DFT results

Q: What does PBEsol+DMFT give for CoNiCuAl2 [P3m1] (pressure: 3 GPa)?
A: The calculated bandgap is 0.00 eV.

Task: estimate the HSE06 hybrid DFT result for CrPt2In [P4/mmm] ((001) in-plane biaxial strain of -2.4%).
Answer: calculated bandgap 0.00 eV

Task: estimate the DFT-LDA result for carbon diselenide [P4_2/mnm].
Answer: calculated bandgap 1.88 eV

Task: estimate the r2SCAN meta-GGA result for RbGeCl3 [Cmcm].
Answer: calculated bandgap 2.66 eV
When RbGeCl3 (P21/m) is measured, the optical gap is 3.9 eV (powder, UV-visible absorption edge).

Q: What does r2SCAN+D3(BJ) give for HfSn4Se10 [P-3m1] ((0001) biaxial strain, ε∥ = +1.5%, ε⊥ = 0)?
A: The calculated bandgap is 0.83 eV.

Q: What does DFT (PBEsol) give for In2CN2O2 [P6_3/mmc]?
A: The calculated bandgap is 1.97 eV.

Q: What does BLYP give for B2 CoGa [Pm-3m] (+2.4% uniaxial strain along [001])?
A: The calculated bandgap is 0.00 eV.

Q: What does MS-PBEl give for rutile VO2 [P42/mnm] (+1.2% shear strain between [110] and [001])?
A: The calculated bandgap is 0.00 eV.
Experiment gives unstrained VO2 (monoclinic M1, P21/c) a band gap of 0.7 eV (approximate, insulating phase below 68 C).

Q: What does DFT (PBEsol) give for Ti3TaCo4Al4 [Pmm2]?
A: The calculated bandgap is 0.00 eV.

Task: estimate the GW (G0W0@PBEsol) result for GaInP2 [P3m1].
Answer: calculated bandgap 1.42 eV
Experimentally, GaInP2 (phase not stated) has a band gap of 1.8 eV.

Task: estimate the MS-B86bl result for MnCo2Pb [Fm-3m] (+0.75% uniaxial strain parallel to [001]).
Answer: calculated bandgap 0.00 eV

Q: What does PBEsol+D3(BJ) give for wurtzite gallium arsenide [P6_3mc]?
A: The calculated bandgap is 0.64 eV.
Measurements on GaAs (phase not stated) find a band gap of 1.42 eV (crystalline material).

Task: estimate the DFT (PBEsol) result for Ca4HfPtO8 [P2/m] ((010) in-plane biaxial strain of -3%).
Answer: calculated bandgap 1.06 eV

Task: estimate the PBEsol+SOC result for LiNi3C [Pm-3m].
Answer: calculated bandgap 0.00 eV

Q: What does MGGAC give for Cr3WB4 [Pc] ((001) in-plane biaxial strain of +2.4%)?
A: The calculated bandgap is 0.00 eV.

Task: estimate the v2-sregTM result for TiBr2Cl [Amm2] ((100) biaxial strain, ε∥ = +1%, ε⊥ = 0).
Answer: calculated bandgap 0.41 eV

Task: estimate the HSEsol result for Pd5Cu3 [P4/mmm].
Answer: calculated bandgap 0.00 eV

Task: estimate the HSE06 hybrid DFT result for SrBiFeNbO6 [R3].
Answer: calculated bandgap 2.54 eV

Task: estimate the optB88-vdW result for Ga3Se4 [R-3m].
Answer: calculated bandgap 0.00 eV

Q: What does HSEsol give for La4RuNi3 [Pmm2] (remark: doubtful: it relaxed to a cell whose proportions differ from the given one's by over 8%)?
A: The calculated bandgap is 0.00 eV.

Task: estimate the MS-B86bl result for Pt2Pd8MgInGe2 [I4/mmm].
Answer: calculated bandgap 0.00 eV

Task: estimate the MS1 result for Hf2C [P-3m1].
Answer: calculated bandgap 0.00 eV

Q: What does HSEsol give for Y2Zn2Cd [P4/mbm]?
A: The calculated bandgap is 0.00 eV.

Q: What does HSE06 hybrid DFT give for La3Pd4Cu4 [Immm]?
A: The calculated bandgap is 0.00 eV.